Simulation summary

GFN1-xTB (tight binding) gives 4H-silicon carbide (initially P63mc, polymorph 1) an energy per atom referenced to the P3m1 structure of 9.04 meV per atom. DFT (PBE) gives K3Cl2Br (space group No. 164) a reciprocal of the direction-averaged inverse hole effective mass of 1.409 mₑ. PBE0@PBE gives Mo2ZnCdO8 (space group No. 3) (under biaxial strain of +1.6% in the (100) plane, other dimensions fixed) a calculated minimum vertical band gap of 4.766 eV. r2SCAN meta-GGA predicts that LaBaAlTiO6 (space group F-43m) (on the lattice of LaPbAlTiO6) has an avg. NN distance r_NN of 2.076 angstrom and an average nearest-neighbor distance at the 12-coordinate Ba site of 2.730 angstrom. r2SCAN meta-GGA predicts that HgMgSeTe (space group No. 25) has a calculated energy gap of 0.8 eV. DFT (PBE) predicts that Hf4C3N (space group No. 221) (+1.6% (001) biaxial strain) has a mass per unit volume of 12.55 g/cc, an avg. NN distance r_NN of 2.296 angstrom, a shortest Hf–neighbor distance in the first coordination shell of 2.296 angstrom, a maximum first-shell bond length around hafnium of 2.347 angstrom and an out-of-plane strain ε_⊥ for the (001) orientation of -0.607 %. rigid-ion Morse (force field) predicts that ilmenite-type magnesium metasilicate (-2% [0001] uniaxial strain) has an atomic volume of 9 Å³/atom. In the lab, unstrained MgSiO3 (R-3) shows a volume of 8.75 Å³/atom (diffraction). r2SCAN+D3(BJ) gives AlB3N3P (space group No. 25) an E_form of -0.7 eV/atom. DFT-LDA predicts that Sn2CGe (space group No. 31) (1 GPa) has an atomic volume of 20 Å³/atom. PET-OMAD-S (machine-learned potential) gives Al3Ag (space group No. 123) (-1% (001) biaxial strain) (remark: without LO-TO splitting) a maximum zone-center phonon frequency (no LO-TO splitting) of 295 cm⁻¹. DFT (PBEsol) predicts that IrScSi3 (space group No. 107) has an elastic stiffness coefficient c33 of 258.7 GPa, an elastic stiffness coefficient c44 of 40.63 GPa, an orientationally averaged unscreened plasma frequency of 3.892 eV, an in-plane Drude plasma frequency of 4.032 eV, a Drude plasma frequency for light polarized along c of 3.597 eV and a directionally averaged resistivity–mean free path product of 19.34 10⁻¹⁶ Ω m². DFT-LDA predicts that aluminum phosphate (AlPO4) (space group No. 62) has an E_form of -2.9 eV/atom. In experiments on AlPO4 (phase not stated), the formation enthalpy is -2.9949 eV/atom (single crystal, 298 K). PW91 predicts that hcp iron (+3% [11-20] uniaxial strain) (remark: doubtful) has an atomic volume of 10 Å³/atom. Experimentally, unstrained Fe (Im-3m) has a volume of 11.64 Å³/atom (10 K, diffraction). DFT (PBE) gives AlBNP (space group No. 156) (-3% (0001) biaxial strain) a wavenumber of the lowest-lying optical phonon at the Brillouin zone centre (negative if imaginary) of 186.2 cm⁻¹. r2SCAN meta-GGA predicts that HgNaP (space group No. 186) has an atomic volume of 25 Å³/atom. DFT (PBE) predicts that Ba2CaTi3O9 (space group Amm2) (+1.5% biaxial strain in the (001) plane, other dimensions held) has an electron band mass of 0.91 mₑ. PBE+D3(BJ) predicts that zinc metastannate (ZnSnO3) (space group No. 155) (5 GPa) has an atomic volume of 11 Å³/atom. GFN1-xTB (tight binding) gives HfSi5C6 (space group No. 156) a calculated energy gap of 1.2 eV. DFT (PBE) predicts that PtFeAs (space group No. 189) (-2.4% (0001) biaxial strain) has a unit-cell parameter a of 7.205 angstrom, a c of 2.976 angstrom, a mass per unit volume of 12.13 g/cc, an avg. NN distance r_NN of 2.473 angstrom, a shortest Fe–neighbor distance in the first coordination shell of 2.488 angstrom and a maximum first-shell bond length around iron of 2.976 angstrom. r2SCAN+D3(BJ) predicts that AuAlPCl (space group R3m) has a N(E) within ~0.2 eV of E_F of 0.218 states/eV per atom and a Fermi-surface average of v_F of 4.539 10⁵ m/s. SCAN gives SiGe (space group I-4m2) a N(E) within ~0.2 eV of E_F of 0.344 states/eV per atom and a Fermi-surface average of v_F of 13.89 10⁵ m/s. DFT (PBE) gives GaInCu2Se4 (space group No. 82) (-1.5% (001) biaxial strain) an out-of-plane strain ε_⊥ for the (001) orientation of 1.829 %. PET-OMAD-S (machine-learned potential) predicts that NbTiN2 (space group No. 123) (-2.4% (001) biaxial strain) has an atomic volume of 10 Å³/atom. DFT (PBEsol) predicts that TiWO5 (space group Pmn21) (on the lattice of HfWO5) has an avg. NN distance r_NN of 1.826 angstrom and an average nearest-neighbor distance at the 5-coordinate Ti site of 2.014 angstrom.